Computed values

We ran MS0 on CsRbAl2S4 in C2 (-2% uniaxial strain along [010]) and found that its energy relative to the unstrained structure is 0.820 meV/atom and its longitudinal stress in uniaxial tension (+) or compression (−) is -0.390 GPa.

We ran HSE06 hybrid DFT on Ba2Ca4HfO8 in I4/mmm and found that its density is 4.841 g cm⁻³, its average nearest-neighbour interatomic distance is 2.327 Å, its length of lattice vector a is 7.092 Å, its c is 10.11 Å, its Ba–neighbour distance averaged over the 6 closest atoms is 2.538 Å and its Ca–neighbour distance averaged over the 6 closest atoms is 2.534 Å.

We ran r2SCAN meta-GGA on Sn3Mg3Se5Te in P3m1 and found that its cell volume per atom is 33 Å^3/atom.

We ran DFT (PBEsol) on Y3As2 in R-3m and found that its electronic DOS in a window of about ±0.2 eV centered on the Fermi energy is 0.784 states/eV per atom, its isotropic shear modulus μ (Hill approximation) is 24.47 GPa, its E_VRH is 64.46 GPa, its C11 is 110.2 GPa, its C12 is 31.34 GPa and its C13 is 34.68 GPa.

When FeSeS in Pmn21 is calculated with SOGGA, the electron band mass is 1.37 m₀.

When Ga2Se2Te in R-3m (+0.5% (0001) biaxial strain) is calculated with DFT-LDA, the lowest ω_opt(Γ) (< 0 if imaginary) is -36.20 cm^-1.

We ran MACE-MPA-0 (machine-learned potential) on Ba3La4O9 in R-3 (remark: without LO-TO splitting) and found that its highest phonon wavenumber at q = 0 (without LO–TO splitting) is 603 cm^-1.

We ran HSE06 hybrid DFT on BaPdLi2 in R-3m and found that its theoretical band gap is 0.0 eV.

We ran r2SCAN meta-GGA on SrBi2SnO6 in R3 (pressurized to 4 GPa) and found that its length of lattice vector a is 5.956 Å, its c is 14.56 Å, its density is 8.024 g cm⁻³, its average nearest-neighbour interatomic distance is 2.156 Å and its ⟨dNN⟩ (Sn site, 6-fold coordination) is 2.085 Å.

We ran vdW-DF on Co3Cu in P4/mmm and found that its magnetic moment per atom is 1.2 Bohr magnetons per atom.

When fluorite CdF2 in Fm-3m is calculated with DFT (PBEsol), the κl,avg (300 K) is 3.686 W/(m K) and the isotopically pure lattice thermal conductivity κ_pure at 300 K, averaged over x, y and z is 3.694 W/(m K). As measured, it has a thermal conductivity of 4.4 W/(m K) (300 K, steady-state longitudinal heat flow).

When MgCd3SeTe3 in Pm (in the unit cell of MgCd3STe3) is calculated with r2SCAN meta-GGA (remark: without LO-TO splitting), the highest phonon wavenumber at q = 0 (without LO–TO splitting) is 282 cm^-1.